Benchmark for RbBF4 (Pnma)

Volume: calculated: r2SCAN 15.13 Å³/atom; r2SCAN+rVV10 14.53 Å³/atom | experiment: 15.61 Å³/atom (diffraction)
Formation energy: calculated: r2SCAN -3.255 eV/atom; the RPA on formation and cohesion (on PBEsol's orbitals) -3.16 eV/atom; r2SCAN+rVV10 -3.286 eV/atom | experiment: -1880 kJ/mol, or -3.247 eV/atom (formation enthalpy, 298.15 K, National Bureau of Standards critical evaluation of thermochemical measurements)